{"formula": "bcc Fe", "sg": "Im-3m", "expt.": "C12 135.4 GPa (single crystal, 300 K), C44 116.4 GPa (bcc, single crystal, 298 K), ordered moment 2.2 μB (for Fe, by neutron scattering)", "xc": "r2SCAN+rVV10", "elastic stiffness coefficient c12 [GPa]": 150.3, "elastic stiffness coefficient c44 [GPa]": 104.9, "maximum atom-resolved spin moment [μ_B]": 2.778}
{"formula": "Ni", "expt.": "C12 150.8 GPa (0 K), C44 124.2 GPa (single crystal, 298 K), ordered moment 0.6 μB (fcc, for Ni, 0 K, neutron diffraction), Poisson's ratio 0.31 (fcc, 298 K), longitudinal speed of sound 5814 m/s, or 5.814 km/s (293 K, unmagnetized, hard), transverse speed of sound 2.96 km/s (polycrystal, 293 K)", "xc": "PBEsol", "elastic stiffness coefficient c12 [GPa]": 185.2, "elastic stiffness coefficient c44 [GPa]": 150.9, "maximum atom-resolved spin moment [μ_B]": 0.653, "ν (Hill average)": 0.295, "polycrystalline longitudinal sound velocity [km s⁻¹]": 6.320, "polycrystalline transverse sound velocity [km s⁻¹]": 3.405}
{"formula": "Ni₃Y", "sg": "Pm3̄m", "expt.": "Ni3Y (R-3m): ordered moment 0.065 μB (for Ni, neutron diffraction)", "xc": "PBEsol", "elastic stiffness coefficient c12 [GPa]": 105.7, "elastic stiffness coefficient c44 [GPa]": 71.69, "maximum atom-resolved spin moment [μ_B]": 0.108, "ν (Hill average)": 0.309, "polycrystalline longitudinal sound velocity [km s⁻¹]": 5.160, "polycrystalline transverse sound velocity [km s⁻¹]": 2.712}
{"formula": "Co", "sg": "Fm-3m", "expt.": "C12 160 GPa (298 K), C44 92 GPa (298 K), Debye temperature 410 K (cubic); Co (P63/mmc): transverse speed of sound 3.04 km/s (polycrystal); Co (cubic close-packed (fcc), nanocrystalline, Fm-3m): ordered moment 1.8 μB (film, 21.6 nm, for Co, 300 K, SQUID magnetometry)", "xc": "PBE", "elastic stiffness coefficient c12 [GPa]": 175.3, "elastic stiffness coefficient c44 [GPa]": 146.4, "maximum atom-resolved spin moment [μ_B]": 1.642, "polycrystalline transverse sound velocity [km s⁻¹]": 3.357, "Debye temperature from elastic wave velocities [K]": 504.1}